Calculated properties

crystal  space group  expt.  functional  cell volume per atom [Å³/atom]
Nb3VC2N2  P3m1, trigonal  -  HSE06  10
ε-TaN  P-62m, hexagonal  volume = 11.34 Å³/atom (diffraction)  SevenNet-l3i5 (machine-learned potential)  12
CdGeN2  I-42d, tetragonal  -  r²SCAN  13
PdGeS3  C2/m, monoclinic  -  optB88-vdW  22
ZnCdSeTe  P3m1, trigonal  -  SCAN+rVV10  28
Hf2CS  R-3m, rhombohedral  -  r²SCAN  15
CaZn2GaAl  Imm2  -  r²SCAN  19
AlTiHf2C4  Pmmm, orthorhombic  -  r²SCAN  11